Computed values

## In4PAs2Sb (Cm)
HSE06 results
remark: doubtful: the step to a band edge, which was taken from another method's bands, may not hold here
calculated band gap: 0.00 eV

## As (Pm-3m)
PBE+D3(BJ) results
volume per atom: 19.7 Å³/atom
experiment: As (R-3m): volume 21.30 Å³/atom (4 K, diffraction)

## AlMg (Fd-3m)
rSCAN results
volume per atom: 19.0 Å³/atom

## O6SnSrTi2 (P4/mmm)
PBE results
remark: doubtful
me*: 0.64 m_0

## ordered Sn0.2Si0.8 (Cm)
MACE-MPA-0 (machine-learned potential) results
volume per atom: 23.2 Å³/atom

## 4H diamond (C) (P6_3/mmc)
r2SCAN results
calculated band gap: 4.77 eV
experiment: C (diamond, Fd-3m): band gap 5.47 eV (300 K)

## ordered Hf0.5Ti0.5Cl4 (P2), +1.5% uniaxial deformation along [001]
PBE+D3(BJ) results
calculated direct gap Eg,dir: 2.408 eV

## CuAu-I-type GaSb0.5As0.5
r2SCAN results
a-axis length: 4.175 Å
lattice constant c: 5.902 Å
calculated density: 5.425 g cm⁻³
average nearest-neighbour interatomic distance: 2.529 Å
shortest center-to-vertex distance in the As coordination polyhedron: 2.499 Å
d_max from As to its first coordination shell: 2.499 Å

## CdGa4MgO8 (F-43m), -2% (001) biaxial strain
GFN1-xTB (tight binding) results
elastic strain energy: 2.562 meV/atom
⟨σ∥⟩ (tension positive): -1.785 GPa

## ordered PbS0.5Se0.5 (R-3m), initial space group R-3m
SevenNet-l3i5 (machine-learned potential) results
E_f: -0.55 eV per atom

## Zn2SSe (P3m1), +0.75% uniaxial strain along [11-20]
PET-OMat-S (machine-learned potential) results
remark: without LO-TO splitting
top zone-centre optical mode: 282 cm⁻¹

## HfO8TiV2 (Cmm2)
PBE results
d_max from V to its first coordination shell: 2.118 Å

## L10 AlTi, +1% uniaxial deformation along [100]
EAM (force field) results
remark: without LO-TO splitting
top zone-centre optical mode: 410 cm⁻¹

## goethite (FeHO2)
r2SCAN+rVV10 results
maximum site-projected spin moment: 3.734 μB
experiment: ordered moment 3.64 μB (for Fe, 64.8 K, neutron powder diffraction)

## rhombohedral Sb (R-3m), ε_biax = +2.25% in the (0001) plane, all other strains zero
LDA results
remark: doubtful
near-Fermi-level density of states (DOS, window half-width ≈ 0.2 eV): 0.070 states/eV per atom

## MoN2Zr (P-6m2), -1% (10-10) biaxial strain
PBEsol results
volume per atom: 10.6 Å³/atom